Simulation summary

Within r²SCAN, NaYS2 (#166) is found to have a theoretical band gap of 2.7 eV. As measured, NaYS2 (R-3m) has an optical gap of 4.01 eV (at room temperature, from photoluminescence excitation spectra, on an Eu-doped single crystal).

Within r2SCAN+rVV10, CaGa2O2Se2 (P-3m1) is found to have a net magnetic moment of 0.0 μB per atom.